{"compound": "DyMgCoNi₃", "space_group": "#160", "method": "r2SCAN", "remark": "4f moments left out", "largest atomic moment [μB]": 1.68, "magnetisation [T]": 0.32, "size of the spin polarisation at Fermi level [%]": 12, "lead of parallel spins over the best other order [meV per magnetic atom]": 106}
{"compound": "UCoSn", "space_group": "P-62m", "method": "r2SCAN", "largest atomic moment [μB]": 2.22, "magnetisation [T]": 0.42, "size of the spin polarisation at Fermi level [%]": 60, "lab value": "saturation moment per atom 0.4033 μB"}
{"compound": "Sr₈Mn₈O₂₁", "space_group": "#10", "method": "r2SCAN+U", "largest atomic moment [μB]": 3.17, "magnetisation [T]": 0.00, "lead of parallel spins over the best other order [meV per magnetic atom]": -31}
{"compound": "Y3GaPI", "space_group": "P3m1", "method": "r2SCAN", "remark": "the magnetic order is undecided", "largest atomic moment [μB]": 0.07, "magnetisation [T]": 0.02, "size of the spin polarisation at Fermi level [%]": 39}
{"compound": "cubic Laves phase ZrCo₂", "method": "r2SCAN", "largest atomic moment [μB]": 1.39, "magnetisation [T]": 0.56, "size of the spin polarisation at Fermi level [%]": 33, "lead of parallel spins over the best other order [meV per magnetic atom]": 47}
{"compound": "UNiAs2", "space_group": "P4/nmm", "method": "r2SCAN", "largest atomic moment [μB]": 2.18, "magnetisation [T]": 0.00, "size of the spin polarisation at Fermi level [%]": 0.0, "lead of parallel spins over the best other order [meV per magnetic atom]": -12}
{"compound": "Zr₄FeAl₃", "space_group": "#1", "method": "r2SCAN", "largest atomic moment [μB]": 2.68, "magnetisation [T]": 0.00, "size of the spin polarisation at Fermi level [%]": 0.0, "lead of parallel spins over the best other order [meV per magnetic atom]": -37}
{"compound": "Mn₃Fe₆Ga₃Ge₂", "space_group": "#47", "method": "r2SCAN", "remark": "the magnetic order is undecided", "largest atomic moment [μB]": 3.59, "magnetisation [T]": 1.36, "size of the spin polarisation at Fermi level [%]": 2, "lead of parallel spins over the best other order [meV per magnetic atom]": -6}
{"compound": "Gd3Ni", "space_group": "Pnma", "method": "r2SCAN", "largest atomic moment [μB]": 7.25, "magnetisation [T]": 2.53, "size of the spin polarisation at Fermi level [%]": 16, "lead of parallel spins over the best other order [meV per magnetic atom]": 4}
{"compound": "B1 cerium mononitride", "method": "r2SCAN", "remark": "the magnetic order is undecided", "largest atomic moment [μB]": 0.60, "magnetisation [T]": 0.25, "size of the spin polarisation at Fermi level [%]": 66, "lead of parallel spins over the best other order [meV per magnetic atom]": 3}
{"compound": "ThUSb2", "space_group": "P4/mmm", "method": "r2SCAN", "largest atomic moment [μB]": 2.73, "magnetisation [T]": 0.00, "size of the spin polarisation at Fermi level [%]": 0.0, "lead of parallel spins over the best other order [meV per magnetic atom]": -5, "lab value": "U0.5Th0.5Sb (alloy, Fm-3m): ordered moment 1 μB (for U, ferromagnetic state; magnetization gives higher value, neutron diffraction)"}
{"compound": "Ag₂MnTeO₆", "space_group": "#163", "method": "r2SCAN+U", "remark": "the magnetic order is undecided", "largest atomic moment [μB]": 2.66, "magnetisation [T]": 0.00, "lead of parallel spins over the best other order [meV per magnetic atom]": 0.0}
{"compound": "copper(II) dichromate", "space_group": "#15", "method": "r2SCAN", "remark": "the magnetic order is undecided", "largest atomic moment [μB]": 0.66, "magnetisation [T]": 0.00, "lead of parallel spins over the best other order [meV per magnetic atom]": 0.0}
{"compound": "CeNiGe", "space_group": "#109", "method": "r2SCAN", "largest atomic moment [μB]": 0.78, "magnetisation [T]": 0.16, "size of the spin polarisation at Fermi level [%]": 51}
{"compound": "FeBe3Al2", "space_group": "R-3m", "method": "r2SCAN", "largest atomic moment [μB]": 0.54, "magnetisation [T]": 0.08, "size of the spin polarisation at Fermi level [%]": 8, "lead of parallel spins over the best other order [meV per magnetic atom]": 6}
{"compound": "NpSb", "space_group": "Fm-3m", "method": "r2SCAN", "largest atomic moment [μB]": 3.80, "size of the spin polarisation at Fermi level [%]": 56, "lab value": "ordered moment 2.5 μB (NaCl type, for Np)"}